{"compound": "K3Ag3Bi2", "space_group": "R-3m", "method": "LDA (VWN)", "computed band gap [eV]": 0.97}
{"compound": "ordered Sr0.5Ca0.5AgAuSi2", "space_group": "C222", "method": "r2SCAN", "energy of formation [eV/atom]": -0.42}
{"compound": "ZrPt4Sn", "space_group": "F-43m", "method": "BEEF-vdW", "lowest optical phonon at the zone centre (negative if imaginary) [cm⁻¹]": -73.55}
{"compound": "CoAl4", "space_group": "R-3m", "method": "r2SCAN", "remark": "without LO-TO splitting", "top optical phonon [cm-1]": 353}
{"compound": "BaRu2S4O2", "space_group": "C2", "method": "LDA", "density of states within about 0.2 eV of the Fermi level [states/eV per atom]": 0.284}
{"compound": "TlNaTeBr4Cl2", "space_group": "C2", "method": "HSE12", "computed smallest direct gap [eV]": 3.409, "hole mass (harmonic mean over directions) [m_e]": 0.994, "shear modulus (Hill average) [GPa]": 3.92, "Young's modulus (Hill average) [GPa]": 10.51, "Poisson's ratio (Hill average)": 0.340, "longitudinal speed of sound in a polycrystal [km/s]": 2.064}
{"compound": "NbAu2", "space_group": "I4/mmm", "method": "WC", "bulk modulus [GPa]": 196}
{"compound": "ZrSn2Se6", "space_group": "R-3", "method": "HSE06+D3(BJ)", "lowest optical phonon at the zone centre (negative if imaginary) [cm⁻¹]": 14.62}
{"compound": "ordered Mg0.25Cd0.25Hg0.5Se", "space_group": "I-42m", "system": "uniaxial strain ∥ [100]: +1.6%", "method": "LDA", "computed band gap [eV]": 0.21}
{"compound": "GeSiC", "space_group": "P3m1", "system": "under 6 GPa", "method": "HSE12s+SOC", "computed band gap [eV]": 0.00}
{"compound": "TiSnPtTe6", "space_group": "P3m1", "method": "HSE06+D3(BJ)", "density of states within about 0.2 eV of the Fermi level [states/eV per atom]": 0.293, "shear modulus (Hill average) [GPa]": 22.44, "Young's modulus (Hill average) [GPa]": 59.05, "elastic constant C11 [GPa]": 109.5, "elastic constant C12 [GPa]": 43.77, "elastic constant C13 [GPa]": 31.85}
{"compound": "ordered In0.8Ga0.2P0.8As0.2", "space_group": "I-4m2", "system": "under 1 GPa", "method": "DSH", "computed band gap [eV]": 1.41}
{"compound": "Ti4Ru3Ag", "space_group": "Pmmm", "method": "r2SCAN+D3(BJ)-ATM+SOC", "computed band gap [eV]": 0.00}
{"compound": "B7N4As3", "space_group": "I-4m2", "method": "r2SCAN", "volume [Å³/atom]": 8.9}
{"compound": "In4AlP4Sb", "space_group": "Imm2", "system": "+1.5% uniaxial strain along [010]", "method": "BLYP", "energy relative to the unstrained cell [meV/atom]": 1.424, "uniaxial stress, positive in tension [GPa]": 1.097}
{"compound": "Ca3SeC3", "space_group": "P-6m2", "system": "-1% biaxial strain in the (0001) plane", "method": "DD-RSH-CAM", "computed band gap [eV]": 2.33}
{"compound": "ordered BaMgSe1.5S0.5", "space_group": "Pmm2", "method": "PET-MAD-S 1.6 (machine-learned potential)", "transverse speed of sound in a polycrystal [km/s]": 2.325, "elastic Debye temperature [K]": 254.1}
{"compound": "BaSr2CaTa2O9", "space_group": "P-3m1", "method": "HSE06", "remark": "doubtful: it includes the strain energy of another functional's geometry", "energy of mixing from Ba3CaTa2O9 and Sr3CaTa2O9 in the P-3m1 structure [meV/atom]": 8.793}
{"compound": "LiAgAl2TeSe3", "space_group": "Cm", "method": "PBEsol", "remark": "doubtful", "static permittivity": 8.9}
{"compound": "Ba4SnP", "space_group": "P4/mmm", "method": "PBEsol", "remark": "without LO-TO splitting", "top optical phonon [cm-1]": 181}
{"compound": "β-Mg2P2O7", "space_group": "C2/m", "observed": "volume 10.69 Å³/atom (diffraction)", "method": "optB88-vdW+U", "volume [Å³/atom]": 10.8}
{"compound": "CdInPSe", "space_group": "R3m", "system": "on the lattice of CdInPS", "method": "GW (G0W0@r2SCAN)", "computed band gap [eV]": 1.59}
{"compound": "SrAg2Te2", "space_group": "P-3m1", "method": "PBEsol", "lowest optical phonon at the zone centre (negative if imaginary) [cm⁻¹]": 31.43}
{"compound": "CaCu2Sn2", "space_group": "C2/m", "system": "-1% uniaxial strain along [001]", "method": "HSE06", "volume [Å³/atom]": 21.3}
{"compound": "ordered Ca2Zn0.5Cd0.5As2", "space_group": "Cm", "method": "r2SCAN", "hole mass (harmonic mean over directions) [m_e]": 0.310, "highest zone-centre vibration of the computed cell [cm⁻¹]": 250.9, "energy of mixing from Ca2CdAs2 and Ca2ZnAs2 in the Cmc21 structure [meV/atom]": 4.455}
{"compound": "Pt4AgTi4Cu", "space_group": "Pmm2", "method": "PBEsol", "transverse speed of sound in a polycrystal [km/s]": 2.385, "elastic Debye temperature [K]": 323.8}
{"compound": "TiAl2Si", "space_group": "I4/mmm", "method": "HISS+SOC", "volume [Å³/atom]": 14.6}
{"compound": "Ni2Pt2Al", "space_group": "C2/m", "method": "PBEsol", "lattice constant a [Å]": 8.124, "lattice constant b [Å]": 3.774, "lattice constant c [Å]": 5.726, "density [g/cm³]": 13.79, "mean distance to the nearest neighbour [Å]": 2.539, "β of the conventional cell [°]": 132.9}
{"compound": "Mg2ScPd2", "space_group": "C2/m", "system": "uniaxial strain ∥ [001]: +0.8%", "method": "HSE06", "lowest optical phonon at the zone centre (negative if imaginary) [cm⁻¹]": 84.39}
{"compound": "Sc2SnSi3O11", "space_group": "P1", "system": "cell parameters taken from Al2SnSi3O11", "method": "r2SCAN+D3(BJ)", "mean distance to the nearest neighbour [Å]": 1.703, "mean distance from the Sc site to its 5 nearest neighbours [Å]": 2.020}
{"compound": "Sc4Si3", "space_group": "I-43d", "method": "PET-OMat-S (machine-learned potential)", "bulk modulus [GPa]": 84}
{"compound": "KS8", "space_group": "I4/mmm", "method": "r2SCAN", "volume [Å³/atom]": 30.1}